## NaCd2InS4 in I-42m
r2SCAN results
average volume per atom: 26 Å³/atom

## RbLiWO4 in P31c
PET-MAD-S 1.6 (machine-learned potential) results
average volume per atom: 18 Å³/atom

## Ag2HfSO6 in Fm-3m
PET-OMat-S+D3(BJ) (machine-learned potential) results
average volume per atom: 11 Å³/atom

## TiV3Sn2Ge2 in P3m1
PBEsol results
average volume per atom: 17 Å³/atom

## SrIn in R-3m, started as R-3m
r2SCAN results
average volume per atom: 37 Å³/atom

## Sc2ZrTaN4 in P2/m, +0.75% uniaxial strain along [001]
r2SCAN results
average volume per atom: 11 Å³/atom

## MgSnSb2 in I-42d
PET-OMAD-S (machine-learned potential) results
average volume per atom: 34 Å³/atom

## Ti6O in P-31m
r²SCAN-L results
average volume per atom: 15 Å³/atom
measured: volume 15.43 Å³/atom (diffraction)

## Ba2La2O5 in P4/mmm
r2SCAN results
average volume per atom: 20 Å³/atom

## InRuNi2C in P4/mmm
HSE06 results
average volume per atom: 12 Å³/atom

## Sr2GaSiN in P21/m
PET-OMat-S (machine-learned potential) results
average volume per atom: 23 Å³/atom

## UPdCu4 in F-43m
vdW-DF-cx results
average volume per atom: 14 Å³/atom

## HgInAsSe in R3m
PBEsol results
average volume per atom: 29 Å³/atom

## Ga3Al2P4Sb in R3m
r2SCAN results
average volume per atom: 22 Å³/atom

## Pt3Pd2In in Fddd, at 2.5 GPa
r2SCAN results
average volume per atom: 16 Å³/atom

## ZnLa2MnO6 in R-3
optPBE-vdW results
average volume per atom: 12 Å³/atom

## B2 strontium monosulfide, at 4.5 GPa
SevenNet-l3i5 (machine-learned potential) results
average volume per atom: 23 Å³/atom
measured: SrS (Fm-3m) at ambient pressure: volume 27.27 Å³/atom (diffraction)

## CaCrIrGe2 in I-4m2
SevenNet-l3i5 (machine-learned potential) results
average volume per atom: 18 Å³/atom

## BaCa2Zn2MgCd in R3m
r2SCAN results
average volume per atom: 31 Å³/atom

## Ta4Mo3 in I4/mmm
revTPSS results
average volume per atom: 17 Å³/atom

## Sc2InAlN4 in P4mm
r2SCAN results
average volume per atom: 11 Å³/atom

## LiNbO3-type ZnGeO3 in R3c, -2.4% biaxial strain in the (11-20) plane
PET-OMat-S (machine-learned potential) results
average volume per atom: 10 Å³/atom

## TaTiCo3Al3 in Pmm2
MACE-MPA-0 (machine-learned potential) results
average volume per atom: 14 Å³/atom

## AlVSe4 in P2/m
r²SCAN+D3(BJ) results
average volume per atom: 21 Å³/atom